compound, symmetry, case, method, result, measured
Si, C2/m, ε_biax = +4.5% in the (001) plane, HSE06, computed smallest direct gap 0.545 eV, "unstrained Si (diamond, Fd-3m): smallest direct gap = 3.4 eV (approximate)"
HfZr2SiC4, P3m1, ε_biax = +0.75% in the (11-20) plane, HSE06, computed smallest direct gap 1.734 eV, -
BiNbO4, Cmc2_1, -, HSE06, computed smallest direct gap 3.983 eV; hole mass (harmonic mean over directions) 1.635 m_e, "BiNbO4 (P-1): band gap = 3.36 eV (powder, diffuse reflectance)"
Mo4S3Se2Te3, P3m1, -, HISS, computed smallest direct gap 0.714 eV, -
Mg4TaNbN6, Cm, -, optB88-vdW, computed smallest direct gap 2.984 eV, -
Mg2Zn2S3Se, R3m, using the Cd2Zn2S3Se cell parameters, B1WC, computed smallest direct gap 2.615 eV, -
1T-HfS2, P-3m1, under 4 GPa, HSE06+D3(BJ), computed smallest direct gap 2.537 eV, -
ZnAl2SnN4, Pm, -, HSE06, computed smallest direct gap 2.165 eV, -
Lu2Zr2Se7, Fd-3m, -, revPBE0, computed smallest direct gap 1.530 eV, -
MgCdSe2, P-4m2, -, r²SCAN+SOC, computed smallest direct gap 1.925 eV, -
KLi3TiS4, P-43m, -, DD-r²SCANH, computed smallest direct gap 5.497 eV, -
BiSbTe2I2, Pm, -, RS-DDH, computed smallest direct gap 1.486 eV, -
YZnSbS, R-3m, -, r²SCAN+rVV10, computed smallest direct gap 0.420 eV, -
CuAuCdSiTe4, I-4, -, revPBE0, computed smallest direct gap 1.527 eV, -
GaAl4P3As2, R3m, -, HSE06, computed smallest direct gap 2.527 eV; hole mass (harmonic mean over directions) 0.290 m_e, -
NaHS, P2_1/m, -, HSE12, computed smallest direct gap 4.724 eV, -